Formula & Symmetry & Case & experimental value & Functional & Remark & Result \\
\hline
β-KrF2 & P42/mnm & - & - & HSE06+D3 & - & theoretical energy band gap 5.26 eV \\
tetragonal Ba3 Hf2 S7 & I4/mmm & - & - & LAK & - & electron band mass 0.30 m_0 \\
monoclinic Ir1 Si1 & P2$_{1}$/c & ε$_{biax}$ = +2.4% in the (001) plane & - & PBEsol & - & near-Fermi-level density of states (DOS, window half-width ≈ 0.2 eV) 0.085 states/eV per atom; total energy per atom referenced to zero strain 18.28 meV/atom; avg. in-plane stress (+ = tension) 8.673 GPa \\
Bi-IV & Cmce & ε = +4.5% along [001], all other strain components zero & - & PBEsol & - & uniaxial stress (tension positive) 3.225 GPa \\
stannite Cu2ZnSiS4 & I-42m & +1.6% biaxial strain in the (110) plane & unstrained Cu2ZnSiS4 (Pmn21): volume = 18.26 Å³/atom (296 K, diffraction) & PET-OMat-S (machine-learned potential) & - & volume 18.7 Å³ per atom \\
monoclinic ordered Sn$_{0.5}$Si$_{2.5}$N$_{4}$ & Pm & [010], [001] shear strain component = +2.25% & - & DD-RSH-CAM & doubtful: differences from other cells or methods may come from unequal k-meshes, smearings or other settings & onset of the high-absorption region (α ≥ 10/μm) 6.463 eV \\
triclinic C$_{12}$H$_{16}$Cl$_{4}$N$_{2}$O$_{6}$Pt & P-1 & at p = 8 GPa & C12H16Cl4N2O6Pt (P-1) at ambient pressure: volume = 11.36 Å³/atom (173 K, diffraction) & PET-MAD-S 1.6+D3(BJ) (machine-learned potential) & - & volume 8.5 Å³ per atom \\
rhombohedral As2 Ga1 In6 Sb5 & R3m & - & - & HSE06 & doubtful: it includes the strain energy of another functional's geometry & formation enthalpy -0.23 eV atom⁻¹ \\
C6H4S4 & P21/c & at 3 GPa & - & mTASK & - & electron band mass 0.98 m_0 \\
orthorhombic WP & - & +0.75% uniaxial strain parallel to [010] & - & MS0 & - & near-Fermi-level density of states (DOS, window half-width ≈ 0.2 eV) 0.370 states/eV per atom \\
MgCoO2 & P4/mmm & - & - & PBEsol & not the ground state & net magnetic moment μ 0.58 Bohr magnetons per atom \\
trigonal C8 Si5 W3 & P3m1 & - & - & r2SCAN & - & theoretical density 7.219 g/cm³; nearest-neighbor distance averaged over all atoms 1.920 angstrom; a-axis length 3.095 angstrom; cell length c 21.85 angstrom; average distance from the W site to its 4 nearest neighbors 2.056 angstrom \\
rhombohedral S1 Sc2 Te2 & R-3m & ε$_{biax}$ = -0.8% in the (0001) plane & - & r2SCAN+rVV10 & - & (0001) out-of-plane strain 0.383 % \\
SrLi2Pt & Cmcm & - & - & r2SCAN & - & formation enthalpy -0.50 eV atom⁻¹ \\
trigonal C13 Si1 Sn2 & P3m1 & - & - & PET-OMat-S (machine-learned potential) & - & bulk modulus B$_{0}$ 128 GPa \\
orthorhombic B4 Mn1 & Pnnm & +1.5% uniaxial strain parallel to [001] & - & r2SCAN & - & near-Fermi-level density of states (DOS, window half-width ≈ 0.2 eV) 0.102 states/eV per atom; spin polarization ratio near the Fermi energy -12.94 %; max. atomic spin moment m$_{s}$ 0.752 μ_B \\
Ru4CuGa5 & P4/mmm & - & - & HISS & - & near-Fermi-level density of states (DOS, window half-width ≈ 0.2 eV) 0.279 states/eV per atom \\
tetragonal Pu3 Sn1 & P4mm & ε$_{biax}$ = +1.5% in the (100) plane & - & PBEsol & - & near-Fermi-level density of states (DOS, window half-width ≈ 0.4 eV) 3.337 states/eV per atom; avg. in-plane stress (+ = tension) 1.328 GPa \\
orthorhombic Fe2 Ga1 Mn4 Sn1 & Pmmm & - & - & r2SCAN-L & - & net magnetic moment μ 1.57 Bohr magnetons per atom \\
trigonal Nb1 S3 Se3 W2 & P3m1 & - & - & r2SCAN+D3(BJ) & - & near-Fermi-level density of states (DOS, window half-width ≈ 0.2 eV) 0.301 states/eV per atom \\
rhombohedral F6 Mn1 Zr1 & R-3 & - & - & PBEsol & - & G$_{H}$ 20.69 GPa; Hill Young's modulus E$_{H}$ 40.63 GPa; elastic stiffness c11 37.41 GPa; elastic stiffness c12 -14.18 GPa; elastic stiffness c13 10.67 GPa; elastic stiffness c33 41.83 GPa \\
rhombohedral Hf2 Mo3 Nb1 & R-3m & (0001) biaxial strain, ε$_{∥}$ = +2%, ε$_{⊥}$ = 0 & - & r2SCAN+SOC & - & near-Fermi-level density of states (DOS, window half-width ≈ 0.2 eV) 0.582 states/eV per atom \\
orthorhombic Ga3 Hf2 & Cmcm & - & - & PBEsol & doubtful: two programs disagree under PBEsol & extinction coefficient at 589 nm 2.700 \\
monoclinic Al1 Mo4 W1 & C2/m & ε$_{biax}$ = -2% in the (001) plane & - & HSE06 & - & near-Fermi-level density of states (DOS, window half-width ≈ 0.2 eV) 0.384 states/eV per atom; total energy per atom referenced to zero strain 19.38 meV/atom; avg. in-plane stress (+ = tension) -10.39 GPa \\
orthorhombic Mg1 Mo1 O6 Te1 & P2$_{1}$2$_{1}$2 & ε$_{biax}$ = +2% in the (001) plane & - & rev-vdW-DF2 & - & theoretical energy band gap 2.95 eV \\
AgInSe2 & R-3m & +1% uniaxial strain along [11-20] & unstrained AgInSe2 (I-42d): volume = 27.27 Å³/atom (diffraction) & PET-OMAD-S (machine-learned potential) & - & volume 21.7 Å³ per atom \\
monoclinic Ag1 Pd2 Sn6 & C2/m & - & - & LDA & doubtful: it includes the strain energy of another functional's geometry & formation enthalpy -0.21 eV atom⁻¹ \\
rhombohedral Bi1 La1 O6 Zn2 & R-3 & - & - & N12 & doubtful & hole effective mass (harmonic mean over directions) 1.713 m_0 \\
Pt2Co4Pd & R3m & - & - & EAM (force field) & without LO-TO splitting & highest Γ-point phonon frequency 293 cm-1 \\
K2LiGaF6 & Fm-3m & at 5 GPa & K2LiGaF6 (Fm-3m) at ambient pressure: a = 7.97 Å (powder X-ray diffraction) & HSE06 & - & a-axis length 7.797 angstrom; theoretical density 3.767 g/cm³; nearest-neighbor distance averaged over all atoms 2.076 angstrom; d$_{min}$(Li–first shell) 2.008 angstrom; largest Li–ligand distance in the first coordination shell 2.008 angstrom; relative volume variation -7.631 % \\
cubic Co1 Fe1 Ta1 Ti1 & F-43m & - & - & BLYP & doubtful: it includes the strain energy of another functional's geometry & formation enthalpy -0.26 eV atom⁻¹ \\
cubic Ag1 Bi1 Sn1 & F-43m & - & - & BLYP & - & volume 30.7 Å³ per atom \\